According to r²SCAN+rVV10, La1 Mg1 Si2 (I4$_1$/amd) has an atomic volume of 21 Å3/atom.

At the r²SCAN+rVV10 level, double perovskite Cs$_2$NaBiCl$_6$ shows an atomic volume of 31 Å3/atom. As measured, Cs2NaBiCl6 (Fm-3m) has a volume of 31.87 Å³/atom (298 K, diffraction).

At the r²SCAN level, Li1 O6 Os1 Sm2 (P2$_1$/c) shows an atomic volume of 12 Å3/atom.

At the r²SCAN level, Ba5 O1 Sb3 (I4/mcm) shows an atomic volume of 38 Å3/atom.